First-principles data

According to HSE06 hybrid DFT, an ultrathin sheet of BeSiCS (remark: doubtful) has an ionization potential of 5.40 eV.
At the LAK level, hexagonal hafnium tungsten nitride (HfWN2) [#187] shows a density of states within about 0.2 eV of the Fermi level of 0.184 states/eV per atom and a mean Fermi velocity of 2.774 10⁵ m/s.
According to SevenNet-l3i5 (machine-learned potential), Ga3AlP2As2 [P-4m2] has a bulk modulus of 68 GPa.
According to DFT-LDA, orthorhombic Nb-Mo compound NbMo [#65] ((001) plane strained biaxially by -2%) has a lattice constant a of 3.113 Å, a lattice constant b of 4.423 Å, a lattice constant c of 4.557 Å, a density of 9.998 g/cm³, a mean distance to the nearest neighbour of 2.704 Å and a shortest distance from Nb to its first shell of neighbours of 2.704 Å.
According to MACE-MPA-0 (machine-learned potential), tetragonal Mn-Pt-Ni compound Mn2Pt3Ni3 [#99] (+1% uniaxial strain parallel to [100]) has a volume of 13.6 Å³ per atom.
At the GFN1-xTB (tight binding) level, trigonal platinum sulfide (PtS2) [#164] (remark: without LO-TO splitting) shows a top optical phonon of 258 cm⁻¹. When PtS2 (P-3m1) is measured, the highest zone-centre phonon is 343 cm⁻¹ (film, Raman).
At the DFT (PBE) level, rhombohedral Pr-Ni-Ga compound PrNi3Ga9 [#155] shows a volume of 16.7 Å³ per atom.
According to r2SCAN+rVV10, monoclinic Au-In compound AuIn4 [#12] (+0.8% uniaxial strain parallel to [010]) has a density of states within about 0.2 eV of the Fermi level of 0.381 states/eV per atom.
At the revPBE+D3 level, rhombohedral Bi2Sb2S3Se3 [#160] shows a hole mass (harmonic mean over directions) of 0.232 m_e.
At the MACE-MPA-0 (machine-learned potential) level, Ruddlesden-Popper Ba2SnO4 [I4/mmm] (-3% biaxial strain in the (110) plane) shows an energy relative to the unstrained cell of 21.20 meV/atom and a mean in-plane stress, positive in tension of -6.963 GPa.
At the TPSS level, tetragonal copper nickel oxide (CuNiO2) [#115] shows a density of states within about 0.2 eV of the Fermi level of 0.612 states/eV per atom.
According to DFT (PBE), CoNiSi2 [Pmm2] (+1.5% shear strain between [001] and [010]) has a mean distance to the nearest neighbour of 2.353 Å, a shortest distance from Ni to its first shell of neighbours of 2.359 Å and a longest distance from Ni to its first shell of neighbours of 2.382 Å.
At the DFT (PBEsol) level, Mg2Zn3S5 [R3m] (-1.5% biaxial strain in the (0001) plane) shows a volume of 20.1 Å³ per atom.
According to PBE+D3, orthorhombic CdZnSSe [#25] (remark: without LO-TO splitting) has a top optical phonon of 270 cm⁻¹.
At the r2SCAN meta-GGA level, orthorhombic titanium manganese indium antimonide (Ti3Mn3InSb) [#38] ((001) plane strained biaxially by +2.4%) (remark: doubtful) shows a net moment of 0.79 μB per atom.
According to revPBE, cubic Mn-Pd-Ag-In compound MnPdAgIn [#216] has a calculated band gap of 0.00 eV.
At the PBEsol+SOC level, hexagonal lanthanum nickel iodide (La2Ni2I) [#187] ((11-20) plane strained biaxially by -1.5%) shows a density of states within about 0.2 eV of the Fermi level of 0.926 states/eV per atom.
According to DFT (PBE), orthorhombic ordered Zr0.5Ti0.5Si2 [#38] (-0.5% uniaxial strain parallel to [010]) has a calculated band gap of 0.00 eV.
At the AM05+U level, rhombohedral lithium manganese vanadium oxide (Li2MnV3O8) [#160] (P = 2 GPa, initial space group R3m) shows a net moment of 0.57 μB per atom.
According to r2SCAN meta-GGA, Ga2Al2AsSb3 [R3m] has a hole mass (harmonic mean over directions) of 0.137 m_e.
At the PET-MAD-S 1.6 (machine-learned potential) level, B31 NiSi (at 10 GPa) shows a volume of 11.3 Å³ per atom. Experimentally, NiSi (Pnma) at ambient pressure has a volume of 12.10 Å³/atom (diffraction).
According to DFT (PBEsol), wurtzite MgO (+0.8% uniaxial strain parallel to [0001]) has a mean transverse strain of -0.261 %.
At the DFT-LDA level, GeTa2C2Sn [P3m1] (-0.5% biaxial strain in the (0001) plane) shows a strain normal to the (0001) plane of 0.416 %.
According to DFT (PBE), marcasite-type OsP2 (+0.8% uniaxial strain parallel to [010]) has a lattice constant a of 5.117 Å, a lattice constant b of 5.984 Å, a lattice constant c of 2.947 Å, a density of 9.282 g/cm³, a mean distance to the nearest neighbour of 2.297 Å and a shortest distance from Os to its first shell of neighbours of 2.374 Å. In experiments on OsP2 (Pnnm), a = 5.084, b = 5.874, c = 2.904 Å (single crystal, 120 K, single-crystal X-ray diffraction, on the paper's own axes). In experiments on unstrained OsP2 (Pnnm), the density is 9.531 g/cm³ (300 K).
At the DFT (PBE) level, cubic ordered Sn0.5Ge0.5 [#216] shows a density of states at the Fermi level of 0.051 states/eV per atom and an energy relative to the R-3m structure of -76.92 meV/atom.
According to PET-MAD-S 1.6+D3(BJ) (machine-learned potential), monoclinic Hf2ZrS2Se4 [#8] (at 8 GPa) has a volume of 20.9 Å³ per atom.
At the DFT-LDA level, Mg2ZnO3 [P3m1] (P3m1 order with 33% unlike pairs) shows a lattice constant a of 3.242 Å, a lattice constant c of 15.12 Å, a density of 3.909 g/cm³ and a mean distance to the nearest neighbour of 1.952 Å.
According to r2SCAN meta-GGA, Mg2ZnHgSTe3 [Pmm2] (-1% biaxial strain in the (001) plane) has a lattice constant a of 4.331 Å, a lattice constant b of 8.848 Å, a lattice constant c of 6.182 Å, a density of 5.114 g/cm³, a mean distance to the nearest neighbour of 2.590 Å and a shortest distance from Zn to its first shell of neighbours of 2.489 Å.
According to DFT (PBE), hexagonal Co-Cu compound Co5Cu [#187] ((0001) plane strained biaxially by +1.5%) has a strain normal to the (0001) plane of -0.908 %.
At the DFT (PBE) level, YTaO4 [I-4m2] shows an energy of formation of -3.23 eV per atom. As measured, YTaO4 (M' monoclinic, P2/c) has a formation enthalpy of -3.571 eV/atom (powder, 298 K, oxide melt solution calorimetry with literature oxide enthalpies).
At the rSCAN level, orthorhombic Hf3ZrC3O [#47] (remark: doubtful: it includes the strain energy of another functional's geometry) shows an energy of formation of -1.63 eV per atom.
According to DFT-LDA, tetragonal scandium bismuth aluminum oxide (ScBiAl2O6) [#121] has a lattice constant a of 5.141 Å, a lattice constant c of 7.397 Å, a density of 6.862 g/cm³, a mean distance to the nearest neighbour of 1.951 Å, a shortest distance from O to its first shell of neighbours of 1.849 Å and a longest distance from O to its first shell of neighbours of 1.888 Å.